Computed values

r²SCAN+D3(BJ) run on C7H10O5 [P21], at 0.5 GPa finished: volume = 8.4 Å³ per atom [experimental value: C7H10O5 (P21) at ambient pressure: volume 9.03 Å³/atom (100 K, diffraction)]
PET-OMat-S (machine-learned potential) run on VPd3 [Fmmm] finished: volume = 14.6 Å³ per atom [experimental value: VPd3 (I4/mmm): volume 14.34 Å³/atom (diffraction)]
DFT (r2SCAN) run on RhPdAs [P4/nmm], -0.8% uniaxial deformation along [100] finished: volume = 15.5 Å³ per atom
DFT (PBEsol) run on changchengite (IrBiS), -3.6% uniaxial deformation along [001] finished: volume = 18.9 Å³ per atom
PET-OMat-S (machine-learned potential) run on B4Al3NAs6 [R3m] finished: volume = 16.8 Å³ per atom
DFT (r2SCAN) run on In3GaBAs5 [R3m] finished: volume = 24.4 Å³ per atom
rVV10 run on C6H6IP [P21/m], at 2 GPa finished: volume = 11.4 Å³ per atom
DFT (r2SCAN) run on TiCr6Ge6 [P6/mmm] finished: volume = 13.5 Å³ per atom
BEEF-vdW run on ZnLuAlTe4 [I-4] finished: volume = 36.2 Å³ per atom
DFT (r2SCAN) run on Nb11Ta [Cmmm] finished: volume = 18.0 Å³ per atom
DFT (PBEsol) run on TiWAlC [P-3m1] finished: volume = 13.3 Å³ per atom
MACE-MPA-0 (machine-learned potential) run on Hf2Cr3Si [P63/mmc] finished: volume = 14.9 Å³ per atom
DFT (r2SCAN) run on CrNi6Sn [P4/mmm], -1% uniaxial deformation along [001] finished: volume = 11.7 Å³ per atom
PET-OMat-S (machine-learned potential) run on ordered ZrTe0.5Se0.5 [Pmc21] finished: volume = 22.9 Å³ per atom
DFT (r2SCAN) run on Nb2RuTi3 [P63/mmc] finished: volume = 16.7 Å³ per atom
SevenNet-0 (machine-learned potential) run on Co2TaN3 [C2/m] finished: volume = 8.8 Å³ per atom
r²SCAN+D3(BJ) run on cyclohexasulfur (S), external pressure of 4 GPa finished: volume = 19.5 Å³ per atom [experimental value: S (R-3) at ambient pressure: volume 23.56 Å³/atom (183 K, diffraction)]
DFT (PBEsol) run on AgBiS [P1] finished: volume = 24.9 Å³ per atom
DFT (PBEsol) run on NiMg3 [Pm-3m] finished: volume = 17.2 Å³ per atom
DFT (r2SCAN) run on Zr5IrGa2 [I4/mmm] finished: volume = 19.2 Å³ per atom
DFT (LDA) run on Ni3Ag [Pmm2] finished: volume = 11.6 Å³ per atom
LAK run on GeTiO3 [P4mm] finished: volume = 13.2 Å³ per atom
r²SCAN+D3(BJ) run on alpha-KrF2 [I4/mmm] (remark: doubtful) finished: volume = 18.3 Å³ per atom
vdW-DF3-opt2 run on HgSe [P42/mnm] finished: volume = 31.5 Å³ per atom [experimental value: HgSe (F-43m): volume 28.07 Å³/atom (diffraction)]